Calculated properties

r2SCAN run on KClO3 (P-43m) finished: volume = 21.5 Å³ per atom; vs experiment: KClO3 (P21/m): volume 17.05 Å³/atom (diffraction)
r²SCAN+rVV10 run on orthorhombic AlTiAs2 (#36) finished: density = 4.68 g/cm³, energy above competing phases = 211 meV/atom, cohesive energy = 4.33 eV/atom, states at Fermi level = 0.16 per eV per atom
r2SCAN run on tetragonal GaIr2OsMn4 (#119) finished: shear modulus = 60 GPa, Young's modulus = 163 GPa
r²SCAN+rVV10 run on tetragonal Mn2Zn11Ba2As2Te6Se6 (#115) finished: shear modulus = 27 GPa, Young's modulus = 70 GPa
r²SCAN+rVV10 run on trigonal Zn2NiAs2Br2 (#164) finished: formation energy = -0.42 eV per atom
HSE06 run on rhombohedral MoAl6O12 (#148) finished: magnetic moment = 0.00 μB per atom
r2SCAN run on orthorhombic Mg4SrO5 (#36) finished: calculated least direct gap = 3.12 eV
r2SCAN run on monoclinic InNiC (#6) finished: formation energy = -0.08 eV per atom